DFT results

When yttrium molybdate (Pba2) is calculated with HSE06, the computed smallest valence-to-conduction band separation at the same k-point is 5.05 eV.
We ran HSE06 on NaScHfO4 (sodium scandium hafnium oxide) (Pmc21) and found that its computed smallest valence-to-conduction band separation at the same k-point is 5.83 eV.
We ran HSE06 on AuPN2 (I-42d) and found that its computed smallest valence-to-conduction band separation at the same k-point is 2.36 eV.
We ran HSE06 on Cu2ZnGeTeS3 (Cm) and found that its computed smallest valence-to-conduction band separation at the same k-point is 1.17 eV.
We ran HSE06 on Cu4ZrTe4 (P-43m) and found that its computed smallest valence-to-conduction band separation at the same k-point is 2.26 eV and its bandgap calculated with spin–orbit coupling (SOC) is 1.90 eV.
When Zn2Ni3SbO8 (C2/m) is calculated with HSE06, the computed smallest valence-to-conduction band separation at the same k-point is 1.45 eV, the density is 6.17 g cm⁻³ and the formation energy ΔE_cp relative to the most competing phases is -5 meV atom⁻¹.
We ran HSE06 on CuGa2AsSe2 (I-4m2) and found that its computed smallest valence-to-conduction band separation at the same k-point is 0.94 eV and its bandgap calculated with spin–orbit coupling (SOC) is 0.86 eV.
We ran HSE06 on La7Ga16TaO36 (lanthanum gallium tantalum oxide) (P1) and found that its computed smallest valence-to-conduction band separation at the same k-point is 2.40 eV.
When CsSc(SeO3)2 (Pnma) is calculated with HSE06, the computed smallest valence-to-conduction band separation at the same k-point is 5.88 eV. Experimentally, CsSc(SeO3)2 (Pnma) has an optical gap of 5.2 eV (298 K, UV-vis diffuse reflectance).
We ran HSE06 on scandium aluminate perovskite and found that its computed smallest valence-to-conduction band separation at the same k-point is 6.77 eV, its density is 4.31 g cm⁻³ and its formation energy ΔE_cp relative to the most competing phases is 26 meV atom⁻¹. In experiments on it, the density is 4.28 g/cm³ (perovskite).
We ran HSE06 on YScO3 (Pnma) and found that its computed smallest valence-to-conduction band separation at the same k-point is 6.33 eV and its bandgap calculated with spin–orbit coupling (SOC) is 6.33 eV. Experiment gives YScO3 (phase not stated) a band gap of 5.8 eV (film, co-sputtered on Ge).
We ran HSE06 on SrPt4As6 (strontium platinum arsenide) (C2/c) and found that its computed smallest valence-to-conduction band separation at the same k-point is 0.53 eV.
When CsK2CrO4 (cesium potassium chromium oxide) (I-42m) is calculated with r2SCAN+U, the computed smallest valence-to-conduction band separation at the same k-point is 0.76 eV.
We ran HSE06 on trirutile lithium hexafluorotitanate and found that its computed smallest valence-to-conduction band separation at the same k-point is 6.90 eV, its density is 3.01 g cm⁻³ and its formation energy ΔE_cp relative to the most competing phases is -33 meV atom⁻¹.
When LuO2H (R-3m) is calculated with HSE06, the computed smallest valence-to-conduction band separation at the same k-point is 5.65 eV, the bandgap calculated with spin–orbit coupling (SOC) is 5.57 eV, the density is 7.49 g cm⁻³ and the formation energy ΔE_cp relative to the most competing phases is 87 meV atom⁻¹.
We ran HSE06 on HgBeTe2 (mercury beryllium telluride) (I-42d) and found that its computed smallest valence-to-conduction band separation at the same k-point is 1.91 eV and its bandgap calculated with spin–orbit coupling (SOC) is 1.59 eV.